First-principles data

With SevenNet-0 (machine-learned potential), we obtain for HfZrCN (R3m) a heat of formation of -1.41 eV atom⁻¹.
Calculations on a freestanding sheet of ordered In0.5Ga0.5O (P3m1) (1L nanosheet) with LDA (remark: doubtful: it includes the strain energy of another functional's geometry) yield a heat of formation of -1.48 eV atom⁻¹.
With WC, we obtain for Zr2OsCu (P4/mmm) (remark: doubtful: it includes the strain energy of another functional's geometry) a heat of formation of -0.32 eV atom⁻¹.
With r2SCAN, we obtain for ordered Si0.875Ge0.125 (P-43m) a heat of formation of 0.01 eV atom⁻¹.
Calculations on La4AlGa3O12 (R-3) with PBE+D3 (remark: doubtful: it includes the strain energy of another functional's geometry) yield a heat of formation of -2.84 eV atom⁻¹.
Calculations on Pt2CoNiCu4Al8 (Fmm2) with revPBE yield a heat of formation of -0.51 eV atom⁻¹.
Calculations on Sn5S7Se3 (P3m1) with LDA (remark: doubtful: it includes the strain energy of another functional's geometry) yield a heat of formation of -0.44 eV atom⁻¹.
Calculations on Pt2CdSn (P-6m2) with LDA yield a heat of formation of -0.29 eV atom⁻¹.
Calculations on Ba3CaTi4O12 (Im-3m) with PBE yield a heat of formation of -3.08 eV atom⁻¹.
With SevenNet-0 (machine-learned potential), we obtain for AlTaO4 (C2/m) a heat of formation of -2.98 eV atom⁻¹.
Calculations on LaTiO3 (I4/mcm) with LDA (remark: doubtful: it includes the strain energy of another functional's geometry) yield a heat of formation of -3.55 eV atom⁻¹.
With r2SCAN, we obtain for Ca4IBr7 (Cm) a heat of formation of -2.37 eV atom⁻¹.
Calculations on MgYTl (P-62m) with PBE yield a heat of formation of -0.35 eV atom⁻¹.
With PBE+D3(BJ), we obtain for K4ZnCd3O6 (P1) a heat of formation of -1.25 eV atom⁻¹.
Calculations on Cu2Ti3CrS8 (R-3m) with PBEsol yield a heat of formation of -1.09 eV atom⁻¹.
With rev-vdW-DF2, we obtain for SnGe7Se5Te3 (Pm) a heat of formation of -0.19 eV atom⁻¹.
Calculations on Ru4GeSi (Pmn21) with MACE-MPA-0 (machine-learned potential) yield a heat of formation of -0.24 eV atom⁻¹.
Calculations on TiGeSi (C2/c) with PBEsol yield a heat of formation of -0.57 eV atom⁻¹.
With PBEsol, we obtain for Li4MgZnSiGeO8 (Pm) a heat of formation of -2.28 eV atom⁻¹.
Calculations on SnGe4STe4 (R3m) with PET-OMat-S (machine-learned potential) yield a heat of formation of -0.16 eV atom⁻¹.
With r2SCAN, we obtain for CaCl2 (Fm-3m) (remark: doubtful: it includes the strain energy of another functional's geometry) a heat of formation of -2.67 eV atom⁻¹. In the lab, CaCl2 (Pnnm) shows a formation enthalpy of -795.7 kJ/mol, or -2.749 eV/atom (298 K, experimental value from the JANAF tables).
With PET-OMat-S (machine-learned potential), we obtain for Ni3Cu3Sn2 (Pm) a heat of formation of -0.09 eV atom⁻¹.
Calculations on defect chalcopyrite ZnGa2Se4 (I-4) with PBE yield a heat of formation of -0.65 eV atom⁻¹.
Calculations on Ga6P3Sb2As (C2) with r2SCAN yield a heat of formation of -0.36 eV atom⁻¹.